rhombohedral Sr2PtNi3 [#166] by HSE06 => formation enthalpy -0.20 eV/atom
Mg2YSbO6 [R3], +3.6% shear strain between [0001] and [1-100] by HSE06 => theoretical lowest direct bandgap 5.539 eV, strain energy per atom 4.143 meV/atom, shear stress component 3.129 GPa
tetragonal Nb7Sn [#139] by PBEsol => DOS near EF (about ±0.2 eV) 1.170 states/eV per atom
TiGeO4 [I41/amd] by SCAN+rVV10 => theoretical lowest direct bandgap 3.207 eV
wurtzite InSb [P63mc], +2.4% uniaxial strain along [0001] by HSE06 (remark: doubtful: the k-mesh, or the interpolation on it, may be too coarse) => strain energy per atom 5.787 meV/atom, longitudinal stress in uniaxial tension (+) or compression (−) 2.306 GPa
orthorhombic Cu3AsS2Se2 [#42], (100) biaxial strain, ε = +0.8% by LDA => DOS near EF (about ±0.2 eV) 0.281 states/eV per atom
WTiSi2C4 [P3m1], P3m1 order with 30% unlike pairs by HSE06 => theoretical bandgap 0.00 eV
tetragonal VMnAl2 [#123], (001) biaxial strain, ε = +1.5% by LDA => cell volume per atom 13.0 Å³ per atom
trigonal BaZnO2 [#152], under uniaxial strain of +2% in the [0001] direction by HSE06 => theoretical lowest direct bandgap 3.902 eV, strain energy per atom 1.769 meV/atom, longitudinal stress in uniaxial tension (+) or compression (−) 1.744 GPa
MgHfNi4 [F-43m], -1.2% biaxial strain in the (001) plane by LAK => DOS near EF (about ±0.2 eV) 0.673 states/eV per atom
γ′-AlCo3 by PBEsol+DMFT => largest long-lived d-shell local moment in the paramagnetic state 0.562 μ_B, largest unscreened (instantaneous) d-shell local moment 1.504 μ_B, mass enhancement factor 1.991
orthorhombic BaBiCuTe3 [#63] by r2SCAN => median ħω of optical transitions 3.112 eV
Hf4N3 [R-3m] by vdW-DF-cx => theoretical bandgap 0.00 eV
cubic MgTaRuPt [#216] by MACE-MPA-0 (machine-learned potential) => formation enthalpy -0.50 eV/atom
rhombohedral V6NO [#148] by BLYP (remark: doubtful: it includes the strain energy of another functional's geometry) => formation enthalpy -0.76 eV/atom
orthorhombic LuMoN3 [#40] by r2SCAN => CBM effective mass 1.05 m_e
tetragonal FePtAl2 [#123] by LDA (remark: without LO-TO splitting) => ω_max(Γ) 464 cm⁻¹
cubic MnCuCoAl [#216] by HSE12s => DOS near EF (about ±0.2 eV) 0.215 states/eV per atom, spin polarisation near the Fermi level 6.11 %, largest local magnetic moment (spin contribution) 4.339 μ_B
monoclinic PdHCl6 [#12] by vdW-DF => DOS near EF (about ±0.2 eV) 1.453 states/eV per atom
orthorhombic ScTi2As [#63], keeping the ScZr2As lattice by HSE06 => theoretical bandgap 0.00 eV
orthorhombic Al8N7As [#42] by PBEsol => transverse sound velocity vt of the polycrystalline aggregate 5.285 km s⁻¹, Debye temperature from elastic wave velocities 772.5 K
cubic PuIn3 [#221] by HSE12s (remark: not the ground state; doubtful) => net spin moment 1.33 μB/atom
monoclinic FeRuIr4 [#10] by LDA => DOS near EF (about ±0.2 eV) 1.010 states/eV per atom, spin polarisation near the Fermi level 3.84 %, largest local magnetic moment (spin contribution) 1.838 μ_B
V5S8 [C2/m], +1.5% biaxial strain in the (100) plane by r2SCAN => unit-cell edge length a 11.32 Å, lattice constant b 7.031 Å, unit cell dimension c 8.124 Å, mass density 3.647 g/cc, average nearest-neighbor distance 2.373 Å, shortest S–X distance (X in the first shell) 2.293 Å [observed: V5S8 (C2/m): b = 6.65 Å (powder X-ray diffraction, on the paper's own axes); unstrained V5S8 (C2/m): density 3.9 g/cm³ (single crystal, F2/m setting, measured density)]
trigonal Hf3S4Te2 [#164] by r²SCAN+D3(BJ) => formation enthalpy -1.57 eV/atom
monoclinic ScTaS4 [#10] by BEEF-vdW => formation enthalpy -1.38 eV/atom
tetragonal Cd5OTe4 [#119], under 0.5 GPa pressure by r2SCAN => cell volume per atom 29.9 Å³ per atom
tetragonal Ag2BrI [#123] by PBEsol+D3 => elastic constant C33 118.7 GPa, elastic constant C44 4.86 GPa, ν (Hill average) 0.403, polycrystalline longitudinal sound velocity 3.350 km s⁻¹, transverse sound velocity vt of the polycrystalline aggregate 1.350 km s⁻¹, Debye temperature from elastic wave velocities 157.7 K
tetragonal Mo2RhAl [#123] by r2SCAN => theoretical bandgap 0.00 eV
PtPd3Ni2Si3 [Amm2], -0.75% biaxial strain in the (001) plane by vdW-DF2 => DOS near EF (about ±0.2 eV) 0.231 states/eV per atom
tetragonal Zn5CrNi2O8 [#123] by r2SCAN => cell volume per atom 9.6 Å³ per atom
cubic TiPtGe [#215] by r2SCAN => theoretical bandgap 0.00 eV